DFT results

orthorhombic CoH3Zr (Cmcm), without spin polarization / vdW-DF2 / volume: 8 Å³/atom
monoclinic scandium aluminate (C2/m) / MACE-MPA-0 (machine-learned potential) / volume: 11 Å³/atom [observed: ScAlO3 (Pnma): volume 9.30 Å³/atom (283 K, diffraction)]